First-principles data

With r²SCAN+D4, we obtain for F4 O4 P3 Sb1 (P1, #1) (remark: doubtful) a hole mass (harmonic mean over directions) of 2.073 m_e.
With GGA-PBEsol, we obtain for Cd1 Pb4 Te5 (I4/mmm, #139) an elastic constant C33 of 121.1 GPa, an elastic constant C44 of 13.43 GPa, a Poisson's ratio (Hill average) of 0.265, a longitudinal speed of sound in a polycrystal of 3.110 km/s, a transverse speed of sound in a polycrystal of 1.758 km/s and an elastic Debye temperature of 183.0 K.
With HSE, we obtain for Cu1 In1 Sn1 (P21/m, #11) a density of states within about 0.2 eV of the Fermi level of 0.245 states/eV per atom.
With r²SCAN+rVV10+SOC, we obtain for ZnAsS3 (C2/m) a volume of 20.8 Å³/atom.
With GGA-PBEsol, we obtain for Ba1 Br2 Cl2 Cs2 (I4/mmm, #139) (remark: doubtful) a lowest optical phonon at the zone centre (negative if imaginary) of -25.43 cm⁻¹.
With GGA-PBEsol, we obtain for Ba2OTe (P4/nmm) a volume of 30.9 Å³/atom. In experiments on it, the volume is 31.49 Å³/atom (200 K, diffraction).
Calculations on Al1 Mn1 Si1 (Pnma, #62) with r²SCAN yield a lowest optical phonon at the zone centre (negative if imaginary) of 175.2 cm⁻¹.
Calculations on 3R-MoS2 (R3m) with GAM yield a calculated band gap of 0.97 eV.
Calculations on Ru1 Ti1 V2 (F-43m, #216) (at 9 gigapascals) with PBEsol+DMFT yield a calculated band gap of 0.00 eV.
With MACE-MPA-0 (machine-learned potential), we obtain for As2 La2 O2 Pd1 Zn1 (P-4m2, #115) a shear modulus (Hill average) of 32.58 GPa, a Young's modulus (Hill average) of 86.64 GPa, an elastic constant C11 of 150.2 GPa, an elastic constant C12 of 69.89 GPa, an elastic constant C13 of 64.77 GPa and an elastic constant C33 of 91.69 GPa.
Calculations on orthorhombic copper germanate ((001)-plane biaxial strain: -0.5%) with r²SCAN+D3(BJ) (remark: not the ground state) yield a net magnetic moment of 0.20 μB/atom.
Calculations on Nb2 Si2 Ti1 Zr1 (I4mm, #107) with r²SCAN yield a density of 6.089 g/cm³, a mean distance to the nearest neighbour of 2.688 Å, a lattice constant a of 3.785 Å, a lattice constant c of 14.51 Å and a mean distance from the Nb site to its 8 nearest neighbours of 2.710 Å.
With GGA-PBEsol, we obtain for C6 Hf2 Nb1 Ta3 (P-3m1, #164) (remark: without LO-TO splitting) a highest zone-center phonon frequency of 702 cm-1.
Calculations on AlB2As3 (I-4m2) (at 5 GPa) with r²SCAN (remark: doubtful: two programs disagree under PBEsol) yield a mean lattice thermal conductivity at 300 K of 106.9 W/(m K), a lattice thermal conductivity along the c axis at 300 K of 72.46 W/(m K) and a mean lattice thermal conductivity at 300 K with a single isotope of each element of 108.9 W/(m K).
With MACE-MPA-0 (machine-learned potential), we obtain for ScAl2Si (I-4m2) a volume of 16.4 Å³/atom.
Calculations on Ga4PAsSb2 (R3m) (at 4.5 GPa) with optB88-vdW yield a calculated band gap of 0.00 eV.
With HSE, we obtain for Al4 As3 Ga1 N2 (R3m, #160) ((0001)-plane biaxial strain: -0.75%) a density of states within about 0.2 eV of the Fermi level of 0.030 states/eV per atom, an energy relative to the unstrained cell of 1.230 meV/atom and a mean in-plane stress, positive in tension of -1.520 GPa.
Calculations on VFe2ScN (P4/mmm) with GGA-PBEsol yield a longitudinal speed of sound in a polycrystal of 6.878 km/s, a transverse speed of sound in a polycrystal of 3.730 km/s and an elastic Debye temperature of 550.4 K.
With optPBE-vdW, we obtain for Cs2 Ge1 H6 O6 (R-3, #148) an elastic constant C33 of 17.13 GPa, an elastic constant C44 of 6.16 GPa, a Poisson's ratio (Hill average) of 0.385, a longitudinal speed of sound in a polycrystal of 2.622 km/s, a transverse speed of sound in a polycrystal of 1.132 km/s and an elastic Debye temperature of 162.6 K.
Calculations on L12 NiAu3 with MN15-L (remark: doubtful) yield a density of states within about 0.2 eV of the Fermi level of 0.619 states/eV per atom and a mean Fermi velocity of 4.492 10⁵ m/s.
With HSE12, we obtain for Cu4SnGeS6 (Cm) a mean electron effective mass of 0.19 m_e.
Calculations on HfMo2O (Cmmm) with r²SCAN yield a formation energy of -0.68 eV/atom.
Calculations on η-manganese(II) nitride (I4/mmm, #139) (under biaxial strain of +3% in the (001) plane, other dimensions fixed) with TM yield a density of states within about 0.4 eV of the Fermi level of 0.387 states/eV per atom and a largest spin moment on one atom of 3.551 μB. Experiment gives unstrained Mn3N2 (I4/mmm) an ordered moment of 3.4 μB (for Mn, 11 K, neutron powder diffraction).
Calculations on Ni3Si (Pm-3m) (+2% uniaxial strain along [110]) with PET-OMAD-S (machine-learned potential) yield a lowest optical phonon at the zone centre (negative if imaginary) of 193.3 cm⁻¹.
With r²SCAN, we obtain for FePd (I41/amd) (+1% biaxial strain in the (001) plane) a volume of 13.9 Å³/atom.
Calculations on B2 VRu with revTPSS yield a formation energy of -0.24 eV/atom.
With r²SCAN, we obtain for Al1 Ga3 P3 Sb1 (Cm, #8) a volume of 22.3 Å³/atom.
With LDA, we obtain for C3 W2 Zr2 (R-3m, #166) a density of states within about 0.2 eV of the Fermi level of 0.371 states/eV per atom.
With HSE, we obtain for Al1 As1 Ga6 Sb6 (Imm2, #44) (uniaxial ε_[100] = +1%, ε⊥ = 0) a mean distance to the nearest neighbour of 2.612 Å, a shortest distance from Al to its first shell of neighbours of 2.552 Å and a longest distance from Al to its first shell of neighbours of 2.675 Å.
Calculations on Ge5 La1 (Immm, #71) with HSE yield a lowest optical phonon at the zone centre (negative if imaginary) of 79.18 cm⁻¹.
Calculations on Pt6CdAg3 (Pm) (+0.75% biaxial strain in the (010) plane) with GGA-PBEsol yield a density of states within about 0.2 eV of the Fermi level of 0.633 states/eV per atom, an energy relative to the unstrained cell of 1.994 meV/atom and a mean in-plane stress, positive in tension of 2.575 GPa.
Calculations on LaGaSi2 (P-3m1) (on the lattice of LaAlSi2) with GGA-PBEsol (remark: without LO-TO splitting) yield a highest zone-center phonon frequency of 359 cm-1.